Simulation summary

Formula  Space group  Case  Theory  Remark  V/N [Å3/atom]  expt.
Ni4Cu5Ru3  P3m1  -  DFT-HSE06  -  12.3  -
1T-PtSe2  -  -  DFT (LDA)  doubtful: it relaxed to a cell whose proportions differ from the given one's by over 8%  19.2  volume = 20.18 Å³/atom (diffraction)
orthorhombic Cu6Ni5Mn  Immm, No. 71  -  DFT-r2SCAN  doubtful  11.2  -
hexagonal IrZr6Se2  P-62m, No. 189  -  DFT-r2SCAN  -  20.1  -
rhombohedral In4C3  R-3m, No. 166  +4.5% uniaxial strain along [11-20]  DFT-r2SCAN  -  17.3  -
C3H6N2S  P21/c  at 2 GPa  PET-OMAD-S+D3(BJ) (machine-learned potential)  -  7.9  C3H6N2S (P21/c) at ambient pressure: volume = 9.55 Å³/atom (120 K, diffraction)
tetragonal C  I4/mmm, No. 139  -  vdW-DF3-opt2  -  7.0  C (Fd-3m): volume = 5.67 Å³/atom (323 K, diffraction)
trigonal Nb2SrO6  P-31m, No. 162  -0.8% biaxial strain in the (0001) plane  DFT-HSE06  -  14.3  unstrained Nb2SrO6 (P21/c): volume = 13.18 Å³/atom (diffraction)
W3MoO12  I4mm  -1% biaxial strain in the (110) plane  DFT-HSE06  -  13.8  -
monoclinic TiPbGeO5  C2/c, No. 15  at 4 GPa  DFT-PBEsol  -  12.5  -
rhombohedral V2Ti2C3  R3m, No. 160  +1% biaxial strain in the (0001) plane  PET-OMat-S (machine-learned potential)  -  10.8  -
orthorhombic NiMn5  Amm2, No. 38  -  SevenNet-0 (machine-learned potential)  -  11.0  -
tetragonal Rh4Cr  I4/m, No. 87  -1% biaxial strain in the (001) plane  DFT-r2SCAN  -  13.5  -
monoclinic KCN  Cc, No. 9  at 2 GPa  DFT-r2SCAN  -  20.3  -
Mg3Zn3SeTe5  P3m1  -  PET-MAD-S 1.6 (machine-learned potential)  -  30.0  -
tetragonal Ag3AuBa2Ge4  P-4m2, No. 115  at 1.5 GPa  DFT-PBEsol  -  21.9  -
monoclinic Sn2ZrS4Se2  Cm, No. 8  +0.8% uniaxial strain along [010]  r²SCAN+D3(BJ)  -  24.4  -
monoclinic CrRbTe2  C2/c, No. 15  -  PET-OMat-S (machine-learned potential)  -  38.2  -
tetragonal PbTiSr3O7  I4mm, No. 107  -  HSEsol  -  13.9  -
CaCoGe  P4/nmm  at 6 GPa  DFT-HSE06  -  17.3  -
monoclinic AlCu8  C2/m, No. 12  -  EAM (force field)  -  12.3  -
tetragonal PdNbTa  P4/nmm, No. 129  -3% biaxial strain in the (001) plane  DFT-r2SCAN  -  16.5  -
orthorhombic Na2SiSe3  Cmc21, No. 36  -  PET-OMat-S+D3(BJ) (machine-learned potential)  -  27.0  -
orthorhombic Li2SiO3  Cmc21, No. 36  +2.4% uniaxial strain along [010]  DFT-PBEsol  -  9.9  unstrained Li2SiO3 (Cmc21): volume = 9.83 Å³/atom (298 K, diffraction)
cubic SrCsH3  Pm-3m, No. 221  +2% uniaxial strain along [001]  DFT (LDA)  -  21.4  -
tetragonal Ru4YSi6  I-42m, No. 121  -3% uniaxial strain along [110]  DFT-PBEsol  -  15.7  -
tetragonal W7BaO9  P4/mmm, No. 123  -  DFT-PBEsol  -  11.9  -
Au7Ni3  C2/m  -  MACE-MPA-0 (machine-learned potential)  -  16.0  -
Sr3SiS  Pm-3m  -  BEEF-vdW  -  35.6  -
Ti3Nb2V2N7  R3m  +1.5% biaxial strain in the (0001) plane  PET-MAD-S 1.6 (machine-learned potential)  -  9.8  -
rhombohedral OsCsF6  R-3m, No. 166  +1% uniaxial strain along [1-100]  DFT-PBEsol  -  18.6  -
triclinic C8H10N14O4  P-1, No. 2  +2% biaxial strain in the (001) plane  HSE06+D3  -  10.2  unstrained C8H10N14O4 (P-1): volume = 9.96 Å³/atom (150 K, diffraction)